First-principles data

Q: What does MACE-MPA-0 (machine-learned potential) give for Li2NaPb [Fm-3m]?
A: The longitudinal sound speed in the polycrystalline material is 3.463 km s⁻¹, the S-wave velocity of the polycrystalline material is 2.072 km s⁻¹ and the θD from the mean sound velocity is 243.3 K.

Task: estimate the MACE-MPA-0 (machine-learned potential) result for cubic LiZnAs [F-43m, no. 216] (same cell size and shape as LiZnP).
Answer: longitudinal sound speed in the polycrystalline material 5.191 km s⁻¹, S-wave velocity of the polycrystalline material 2.717 km s⁻¹ and θD from the mean sound velocity 360.0 K

Task: estimate the MACE-MPA-0 (machine-learned potential) result for half-Heusler HfNiSi.
Answer: longitudinal sound speed in the polycrystalline material 5.364 km s⁻¹, S-wave velocity of the polycrystalline material 2.883 km s⁻¹ and θD from the mean sound velocity 380.4 K

Q: What does PW91 give for A15 Nb₃Si [Pm-3n, no. 223]?
A: The longitudinal sound speed in the polycrystalline material is 6.172 km s⁻¹, the S-wave velocity of the polycrystalline material is 3.233 km s⁻¹ and the θD from the mean sound velocity is 420.3 K.
Experiment gives it a Debye temperature of 310 K (A15).

Task: estimate the MACE-MPA-0 (machine-learned potential) result for monoclinic InGaAlN₃ [Cc, no. 9].
Answer: longitudinal sound speed in the polycrystalline material 7.031 km s⁻¹, S-wave velocity of the polycrystalline material 3.922 km s⁻¹ and θD from the mean sound velocity 559.9 K

Task: estimate the optB88-vdW result for rock-salt SnSe.
Answer: longitudinal sound speed in the polycrystalline material 3.897 km s⁻¹, S-wave velocity of the polycrystalline material 2.243 km s⁻¹ and θD from the mean sound velocity 242.1 K
In experiments on SnSe (Pnma), the longitudinal speed of sound is 2730 m/s, or 2.73 km/s (ultrasonic pulse echo), the transverse speed of sound is 1250 m/s (ultrasonic pulse echo) and the Debye temperature is 189 K (polycrystal, calorimetric, T^3 term of the low-temperature heat capacity).

Q: What does SevenNet-l3i5 (machine-learned potential) give for L12 NiAu₃?
A: The longitudinal sound speed in the polycrystalline material is 3.583 km s⁻¹, the S-wave velocity of the polycrystalline material is 1.314 km s⁻¹ and the θD from the mean sound velocity is 174.8 K.

Q: What does PET-OMat-S (machine-learned potential) give for rock-salt InN [Fm-3m] (on the lattice of ScN)?
A: The longitudinal sound speed in the polycrystalline material is 6.707 km s⁻¹, the S-wave velocity of the polycrystalline material is 3.584 km s⁻¹ and the θD from the mean sound velocity is 527.6 K.
Experiment gives unstrained InN (P63mc) a Debye temperature of 660 K (298 K).

Q: What does DFT-PBE give for cubic ScSi₃ [Pm-3m, no. 221] (same cell size and shape as ScGa₃)?
A: The longitudinal sound speed in the polycrystalline material is 5.423 km s⁻¹, the S-wave velocity of the polycrystalline material is 2.889 km s⁻¹ and the θD from the mean sound velocity is 369.7 K.

Task: estimate the DFT-PBEsol result for β-tin Si [I41/amd].
Answer: longitudinal sound speed in the polycrystalline material 7.692 km s⁻¹, S-wave velocity of the polycrystalline material 4.048 km s⁻¹ and θD from the mean sound velocity 546.0 K
When Si (Fd-3m) is measured, the longitudinal speed of sound is 8490 m/s, or 8.49 km/s (typical value) and the transverse speed of sound is 5.41 km/s. When Si (cubic, Fd-3m) is measured, the Debye temperature is 645 K (single crystal).

Q: What does SevenNet-0 (machine-learned potential) give for cubic TaWMo₂ [Fm-3m, no. 225]?
A: The longitudinal sound speed in the polycrystalline material is 4.724 km s⁻¹, the S-wave velocity of the polycrystalline material is 1.785 km s⁻¹ and the θD from the mean sound velocity is 236.9 K.

Q: What does PET-OMat-S (machine-learned potential) give for cubic HfC [Fm-3m, no. 225] (same cell size and shape as TaC)?
A: The longitudinal sound speed in the polycrystalline material is 6.942 km s⁻¹, the S-wave velocity of the polycrystalline material is 4.058 km s⁻¹ and the θD from the mean sound velocity is 598.5 K.
In the lab, unstrained HfC (NaCl type, Fm-3m) shows a Debye temperature of 461 K (298 K, diffraction, X-ray Debye-Waller factors).

Task: estimate the DFT-PBE result for monoclinic Al₈P₇As [Cm, no. 8].
Answer: longitudinal sound speed in the polycrystalline material 7.565 km s⁻¹, S-wave velocity of the polycrystalline material 4.311 km s⁻¹ and θD from the mean sound velocity 515.6 K

Q: What does PET-OMat-S (machine-learned potential) give for antiperovskite Sc₃SnC?
A: The longitudinal sound speed in the polycrystalline material is 6.629 km s⁻¹, the S-wave velocity of the polycrystalline material is 4.101 km s⁻¹ and the θD from the mean sound velocity is 507.7 K.

Task: estimate the MACE-MPA-0 (machine-learned potential) result for rock-salt TiB [Fm-3m].
Answer: longitudinal sound speed in the polycrystalline material 8.691 km s⁻¹, S-wave velocity of the polycrystalline material 4.833 km s⁻¹ and θD from the mean sound velocity 712.5 K
When TiB (Pnma) is measured, the Debye temperature is 662 K (calorimetric, traces of TiB2, low-temperature specific heat).

Q: What does MACE-MPA-0+D3(BJ) (machine-learned potential) give for TiSiO4 [F-43m]?
A: The longitudinal sound speed in the polycrystalline material is 8.685 km s⁻¹, the S-wave velocity of the polycrystalline material is 3.728 km s⁻¹ and the θD from the mean sound velocity is 456.7 K.